Simulation summary

| compound | space group | system | method | remark | V/N [A^3/atom] | experiment |
|---|---|---|---|---|---|---|
| Rb2TiWN4 | I-4 | +1% biaxial strain in the (001) plane | HSE | - | 18.9 | - |
| ZrC12 | Fm-3m | - | SevenNet-0 (machine-learned potential) | - | 5.6 | - |
| V4AuAlC2 | P-6m2 | - | r²SCAN | - | 12.1 | - |
| Sn3Ge7Si2 | Cm | (010) plane strained biaxially by +1% | r²SCAN | - | 25.5 | - |
| MoCu | Pmma | - | r2SCAN+SOC | - | 13.6 | - |
| Rb2PdPtO4 | Amm2 | +1.2% biaxial strain in the (100) plane | GGA-PBEsol | - | 21.8 | - |
| Mg5PdIn2 | I4/mmm | +1% biaxial strain in the (001) plane | GGA-PBEsol | - | 20.2 | - |
| AlTeS | P21/c | - | GGA-PBEsol | - | 22.7 | - |
| ordered Ca0.5Sr0.5TiO3 | P4/mmm | - | r²SCAN | - | 11.7 | - |
| ordered LaRhSi0.5Ge0.5N | Imma | pressure: 5 GPa | GGA-PBEsol | - | 16.0 | - |
| MgGa2Te4 | Aem2 | - | revTPSS | - | 32.2 | - |
| gupeiite (Fe3Si) | - | - | HSE | doubtful | 11.9 | volume = 11.34 Å³/atom (diffraction) |
| Cu2HgGeSeTe3 | Cm | (001) plane strained biaxially by +2.4% | GGA-PBEsol | - | 27.0 | - |
| Na2CdMnCl6 | R3 | - | PET-OMat-S (machine-learned potential) | - | 24.4 | - |
| In2O3 | Cmcm | - | MACE-MPA-0 (machine-learned potential) | - | 12.3 | In2O3 (R-3c): volume = 12.61 Å³/atom (diffraction) |
| SnSb2Se2Te2 | Imm2 | - | PET-MAD-S 1.6 (machine-learned potential) | - | 31.6 | - |
| C7H10O5 | P1 | pressure: 3 GPa | r2SCAN+D3(BJ) | - | 7.2 | C7H10O5 (P1) at ambient pressure: volume = 8.71 Å³/atom (100 K, diffraction) |
| Ti2Sn | P63/mmc | +1.2% biaxial strain in the (10-10) plane | PET-OMat-S (machine-learned potential) | - | 18.7 | unstrained Ti2Sn (P63/mmc): volume = 17.81 Å³/atom (diffraction) |
| LaAu2Zn2 | I4/mmm | - | GGA-PBEsol | - | 20.3 | - |
| Cu | I4/mmm | - | MS2 | - | 11.2 | Cu (Fm-3m): volume = 11.81 Å³/atom (diffraction) |
| Ga3PAs2 | C2/m | C2/m chemical order, 50% hetero-pairs | BEEF-vdW | - | 19.1 | - |
| CdAl2O4 | P21/m | - | SevenNet-l3i5+D3(BJ) (machine-learned potential) | - | 10.4 | - |
| AgZnGaSe3 | Cm | ε_[010] = +1%, uniaxial | GGA-PBEsol | - | 23.8 | - |
| Pd4NiAgIn6 | I4/mmm | - | r²SCAN | - | 17.4 | - |